DFT results

Al8AsGa2P4Sb5 (C2); DFT-HSE06; calculated smallest direct gap: 1.406 eV
Ca2Lu3O8Sc (Cm); DFT-PBEsol; calculated smallest direct gap: 2.967 eV
C6H8N2O3 (C2/c); r2SCAN+D3(BJ); calculated smallest direct gap: 3.445 eV
bcc sulfur(VI) fluoride, at a pressure of 2 GPa; MGGAC; calculated smallest direct gap: 8.144 eV
B2GaNP2 (P3m1); DFT-HSE06; calculated smallest direct gap: 1.945 eV; hole mass (harmonic mean over directions): 0.362 m_e; shear modulus (Hill average): 141.9 GPa; Young's modulus (Hill average): 334.7 GPa; elastic constant C11: 388.6 GPa; elastic constant C12: 70.66 GPa
Mg2P4Sr3 (C2/m); DFT-HSE06; calculated smallest direct gap: 0.548 eV
C2HgN2O2 (Cmce), at 4.5 GPa; HSE06+D3; calculated smallest direct gap: 4.881 eV [experiment: C2HgN2O2 (Cmce) at ambient pressure: optical gap = 4.4 eV (optical measurement)]
TeI4 (I41/amd), +1.5% uniaxial strain along [001]; PBE0@PBE; calculated smallest direct gap: 3.122 eV
FLa2NTe (C2/m); DFT-HSE06; calculated smallest direct gap: 2.477 eV
Br5Pb4Sb (C2/m); GLLB-SC; calculated smallest direct gap: 1.898 eV
Pb4Se5Sn2Te (P3m1), [1-100]–[11-20] shear strain: +1.2%; DFT-HSE06; calculated smallest direct gap: 0.334 eV
H6Rb3Rh (Fm-3m), at a pressure of 3 GPa; HSEsol; calculated smallest direct gap: 4.699 eV; median energy of the optical transitions: 8.888 eV
CuFSeSr (P4/nmm); DFT-HSE06; calculated smallest direct gap: 2.510 eV; median energy of the optical transitions: 7.099 eV [experiment: CuFSeSr (P4/nmm): optical gap = 2.8 eV (at an unstated temperature, by optical transmission, on a film)]
C14H14N4O4 (P-1); HISS; calculated smallest direct gap: 3.961 eV
fergusonite lutetium orthoniobate (C2/c), uniaxial ε_[010] = +2%, ε⊥ = 0; DFT-r2SCAN; calculated smallest direct gap: 4.174 eV
Bi2Se2Te (R3m), +3% (0001) biaxial strain; PBE0; calculated smallest direct gap: 1.054 eV [experiment: unstrained Bi2Se2Te (alloy, R-3m): band gap = 0.25 eV (ARPES at 10-80 K)]
K2TlPO4 (Imm2); QSGW; calculated smallest direct gap: 7.087 eV; median energy of the optical transitions: 13.33 eV
γ-trisilicon tetranitride, uniaxial ε_[110] = +1.6%, ε⊥ = 0; r2SCAN0; calculated smallest direct gap: 5.671 eV [experiment: unstrained Si3N4 (cubic spinel, Fd-3m): band gap = 4.8 eV (powder, soft X-ray absorption and emission spectroscopy)]
KrF3 (P21/c); HSE06+D3(BJ); calculated smallest direct gap: 4.539 eV
Ga5AlSb3As3 (P3m1); DFT-HSE06; calculated smallest direct gap: 0.249 eV
BiBrCaSe2 (C2/m); DD-PBE0; calculated smallest direct gap: 2.606 eV
C40 chromium disilicide (P6222), uniaxial strain ε = +1% along [0001]; GW (G₀W₀@PBE); calculated smallest direct gap: 0.737 eV [experiment: unstrained CrSi2 (P6222): smallest direct gap = 0.67 eV (optical absorption)]
AlCaInSe4 (I-4), +1% (100) biaxial strain; DFT-HSE06; calculated smallest direct gap: 3.315 eV; energy relative to the unstrained cell: 0.625 meV/atom; mean in-plane stress, positive in tension: 0.359 GPa
C2H12Ga2N2 (P21/c), at 2 GPa; DSH; calculated smallest direct gap: 7.465 eV